{"compound": "Ga6AsSb5", "space_group": "Cm", "method": "GGA-PBEsol", "ΔH_f [eV/atom]": -0.1}
{"compound": "carbon", "space_group": "Fd-3m", "system": "+1% biaxial strain in the (111) plane, other dimensions held", "method": "r²SCAN+D3(BJ)", "lowest zone-center optical phonon frequency (negative if imaginary) [1/cm]": 1297}
{"compound": "wurtzite beryllia", "system": "+2.25% shear strain between [0001] and [11-20]", "method": "GGA-PBE", "calculated electronic band gap [eV]": 7.6, "measured": "unstrained BeO (wurtzite, P63mc): band gap 10.6 eV"}
{"compound": "MgInAlO4", "space_group": "R3m", "method": "GGA-PBE", "average volume per atom [Å^3/atom]": 12}
{"compound": "ordered Si0.5Ge0.5O2", "space_group": "I4_1md", "method": "r²SCAN", "average volume per atom [Å^3/atom]": 9}
{"compound": "tin(IV) sulfide", "system": "freestanding sheet, +3% biaxial strain in its plane", "method": "r²SCAN", "CBM depth below vacuum [eV]": 5.3}
{"compound": "Bi4SeTe5", "system": "sheet, -1% uniaxial strain along a shortest lattice vector", "method": "GGA-PBE", "remark": "doubtful", "CBM depth below vacuum [eV]": 4.6}
{"compound": "ZrWSe3Te", "space_group": "P3m1", "method": "vdW-DF", "ΔH_f [eV/atom]": -0.6}
{"compound": "LaYAl2O6", "space_group": "I-42m", "system": "-3% biaxial strain in the (001) plane", "method": "HSE06@PBE", "calculated lowest direct band-gap energy E_dir [eV]": 5.119}
{"compound": "TaCoMo", "space_group": "P3m1", "method": "EAM (force field)", "average volume per atom [Å^3/atom]": 15}
{"compound": "ordered Sn0.75Si0.25O2", "space_group": "Cmmm", "system": "+1% uniaxial strain along [001]", "method": "GGA-PBE", "average volume per atom [Å^3/atom]": 11}
{"compound": "TaWO4", "space_group": "Cmmm", "method": "GGA-PBEsol", "lowest zone-center optical phonon frequency (negative if imaginary) [1/cm]": 125.1}